Calculated properties

Formula	Space group	Case	Functional	Result	lab value
Y₆PtIn₂	No. 189	substitutional Al on the In site (Al_In), 1 of 6 replaced	r²SCAN	cell length a 8.636 Å; lattice parameter c 3.904 Å; ⟨d_NN⟩ (dopant site, 9-fold coordination) 3.249 Å; lattice volume change on a per-atom basis -0.818 %	-
TiAl2	Cmmm	As substituting for Al (site 3 of 3), 1 in 24	r²SCAN	cell length a 3.905 Å; b 12.15 Å; lattice parameter c 3.966 Å; ⟨d_NN⟩ (dopant site, 12-fold coordination) 2.835 Å; lattice volume change on a per-atom basis -0.079 %	-
Na₂SrCoO₄	No. 82	-	r²SCAN	cell length a 5.676 Å; lattice parameter c 6.580 Å; density ρ 4.019 g/cm3; average nearest-neighbor distance ⟨d_NN⟩ 2.009 Å; shortest interatomic distance 1.774 Å	-
KAgCO3	Ibca	-	r²SCAN	cell length a 5.685 Å; b 5.882 Å; lattice parameter c 20.58 Å	a = 5.775, b = 5.944, c = 20.389 Å (293 K, diffraction, on the paper's own axes)
Sc₄BiTe₃	No. 65	-	r²SCAN	cell length a 8.379 Å; b 11.85 Å; lattice parameter c 4.188 Å; density ρ 6.163 g/cm3; average nearest-neighbor distance ⟨d_NN⟩ 2.961 Å; mean separation ⟨d⟩ between bismuth and its 6 closest neighbors 2.961 Å	-
ZrSn₃S₆Te₂	No. 8	substitutional Cl on the S site (Cl_S) (site 2 of 4), 1 of 12 replaced	r²SCAN	cell length a 13.24 Å; b 7.987 Å; lattice parameter c 7.334 Å; ⟨d_NN⟩ (dopant site, 3-fold coordination) 2.845 Å; lattice volume change on a per-atom basis 1.942 %	-
Pb₅CdS₆	No. 164	substitutional Cu on the Cd site (Cu_Cd), 1 of 4 replaced	r²SCAN	cell length a 4.144 Å; lattice parameter c 20.52 Å; ⟨d_NN⟩ (dopant site, 6-fold coordination) 2.792 Å; lattice volume change on a per-atom basis -0.215 %	-
In₇Te₁₀	No. 155	substitutional Ni on the In site (Ni_In) (site 1 of 3), 1 of 14 replaced	r²SCAN	cell length a 15.25 Å; lattice parameter c 18.64 Å; ⟨d_NN⟩ (dopant site, 4-fold coordination) 2.528 Å; lattice volume change on a per-atom basis -3.245 %	-
Cu₂HgSnS₄	No. 121	substitutional As on the Hg site (As_Hg), 1 of 4 replaced	r²SCAN	cell length a 5.646 Å; lattice parameter c 10.75 Å; ⟨d_NN⟩ (dopant site, 4-fold coordination) 2.513 Å; lattice volume change on a per-atom basis 0.420 %	-
BiTe₂Br₄	No. 2	-	HSE06+D3	cell length a 7.337 Å; b 7.816 Å; lattice parameter c 9.182 Å; density ρ 5.082 g/cm3; average nearest-neighbor distance ⟨d_NN⟩ 2.743 Å; mean interlayer spacing ⟨d⟩ 6.049 Å	a = 7.26, b = 7.737, c = 9.018 Å (crystal structure analysis, on the paper's own axes)
Cs₂RbK₂CuSb₂	No. 166	-	r²SCAN	cell length a 6.214 Å; lattice parameter c 28.39 Å	-
Rb₂VF₂Br₄	No. 139	-	r²SCAN	cell length a 7.554 Å; lattice parameter c 9.325 Å; density ρ 3.616 g/cm3; average nearest-neighbor distance ⟨d_NN⟩ 2.503 Å; shortest interatomic distance 1.773 Å	-